{"formula": "tetragonal Ba₂ZrSnO₆", "sg": "P4/mmm", "case": "-0.5% biaxial strain in the (001) plane", "xc": "GGA-PBEsol", "wavenumber of the lowest-lying optical phonon at the Brillouin zone centre (negative if imaginary) [cm^-1]": 89.15}
{"formula": "rhombohedral Cs₂CdSe₂O₆", "sg": "R-3m", "case": "+1.5% biaxial strain in the (10-10) plane", "xc": "DFT-LDA", "remark": "doubtful", "directional harmonic mean hole mass ⟨1/mh*⟩⁻¹ [m₀]": 1.972}
{"formula": "spinel MgCo₂O₄", "case": "started as Fd-3m", "xc": "WC", "remark": "doubtful: it includes the strain energy of another functional's geometry", "energy relative to the Pmmn phase [meV per atom]": -47.86}
{"formula": "tetragonal ordered Sn₀.₅Ge₀.₅", "sg": "I-4m2", "case": "+2.4% uniaxial strain along [110]", "xc": "GGA-PBE", "lattice parameter along the a axis [Å]": 5.586, "lattice parameter c [Å]": 3.085, "ρ [g/cc]": 6.605, "average nearest-neighbor distance [Å]": 2.898, "shortest Sn nearest-neighbour distance [Å]": 2.898, "maximum distance from Sn to its first-shell neighbors [Å]": 3.085}
{"formula": "cubic FeCo₂Pt", "sg": "Fm-3m", "xc": "DFT-LDA", "formation energy per atom [eV/atom]": 0.1}
{"formula": "trigonal HfZrCN", "sg": "P3m1", "xc": "GGA-PBE", "average volume per atom [Å³ per atom]": 13}
{"formula": "monoclinic Ca₄SnPbO₈", "sg": "P2/m", "xc": "mBJ", "remark": "doubtful", "directional harmonic mean hole mass ⟨1/mh*⟩⁻¹ [m₀]": 3.008}
{"formula": "hexagonal ordered W₀.₅Mo₀.₅SSe", "sg": "P-6m2", "case": "+3% biaxial strain in the (0001) plane", "experimental value": "W0.5Mo0.5SSe (alloy, P63/mmc): optical gap 1.74 eV (nanostructure, UV-Vis absorbance)", "xc": "PBE+D3(BJ)", "remark": "doubtful: the gap is so narrow that the bands may be crossed or inverted", "theoretical band gap [eV]": 0.1}
{"formula": "CrCoCuPb", "sg": "F-43m", "xc": "GGA-PBE", "remark": "doubtful", "density of states within about 0.2 eV of the Fermi energy [states/eV per atom]": 1.254, "average Fermi velocity [10⁵ m/s]": 2.205, "spin polarization near EF [%]": 55.26, "maximum local spin moment [μ_B]": 2.998}
{"formula": "Al2AsBi", "sg": "P3m1", "xc": "r2SCAN meta-GGA", "Voigt–Reuss–Hill shear modulus [GPa]": 32.29, "VRH Young's modulus [GPa]": 81.50, "second-order elastic constant C11 [GPa]": 104.2, "second-order elastic constant C12 [GPa]": 37.12, "second-order elastic constant C13 [GPa]": 26.50}
{"formula": "orthorhombic ordered Zr₀.₅Ti₀.₅Si", "sg": "Pmmn", "xc": "GGA-PBEsol", "formation energy per atom [eV/atom]": -0.6}
{"formula": "gamma-TiCu", "sg": "P4/nmm", "case": "+1.5% biaxial strain in the (110) plane", "xc": "EAM (force field)", "E_strained − E_unstrained [meV per atom]": 4.255, "avg. in-plane stress (+ = tension) [GPa]": 2.948}
{"formula": "WReTe4", "sg": "P-6m2", "case": "at 1.5 GPa", "xc": "r2SCAN+rVV10", "average volume per atom [Å³ per atom]": 25}
{"formula": "tetragonal LiBaGaP₂", "sg": "I-4m2", "case": "-2% uniaxial strain along [001]", "xc": "GLLB-SC", "conduction-band effective mass [m₀]": 0.36}
{"formula": "CsScMo2O8", "sg": "P-3m1", "case": "-0.5% uniaxial strain along [1-100]", "xc": "GGA-PBE", "E_strained − E_unstrained [meV per atom]": 0.085, "uniaxial stress σ (positive in tension) [GPa]": -0.303}
{"formula": "Ir3Ag2Cu", "sg": "P3m1", "xc": "PET-OMat-S (machine-learned potential)", "remark": "without LO-TO splitting", "maximum zone-center phonon frequency (no LO-TO splitting) [cm^-1]": 215}
{"formula": "monoclinic NbVO₅", "sg": "Cm", "case": "-1.2% biaxial strain in the (010) plane", "xc": "GGA-PBEsol", "E_strained − E_unstrained [meV per atom]": 2.780, "avg. in-plane stress (+ = tension) [GPa]": -2.702}
{"formula": "tetragonal ZrTaC₂", "sg": "P4/mmm", "case": "-1.6% biaxial strain in the (001) plane", "xc": "GGA-PBE", "average volume per atom [Å³ per atom]": 12}
{"formula": "orthorhombic TaTi₂VSi₄", "sg": "Pmm2", "case": "at 12 GPa", "xc": "DFT-LDA", "density of states within about 0.2 eV of the Fermi energy [states/eV per atom]": 0.569}
{"formula": "trigonal TiSnS₄", "sg": "P-3m1", "case": "on the lattice of HfSnS4", "xc": "rev-vdW-DF2", "remark": "doubtful", "conduction-band effective mass [m₀]": 0.84}
{"formula": "orthorhombic ordered SnS₀.₅Se₀.₅", "sg": "Amm2", "case": "-2% biaxial strain in the (001) plane", "xc": "rev-vdW-DF2", "average volume per atom [Å³ per atom]": 25}
{"formula": "monoclinic H₃TeCCl₃", "sg": "P2₁/c", "case": "+1% uniaxial strain along [010]", "xc": "r2SCAN+D3(BJ)", "maximum distance from Cl to its first-shell neighbors [Å]": 2.933, "⟨ε⊥⟩ [%]": -0.371}
{"formula": "8H-SiC", "sg": "P6₃mc", "case": "-0.75% biaxial strain in the (0001) plane", "experimental value": "unstrained SiC (3C, F-43m): smallest direct gap 6.0 eV (298 K)", "xc": "HSE06@PBE", "theoretical direct band gap [eV]": 3.900}
{"formula": "monoclinic FeCo₄", "sg": "C2/m", "case": "+1% uniaxial strain along [100]", "xc": "GGA-PBEsol", "maximum distance from Fe to its first-shell neighbors [Å]": 2.498, "⟨ε⊥⟩ [%]": -0.255}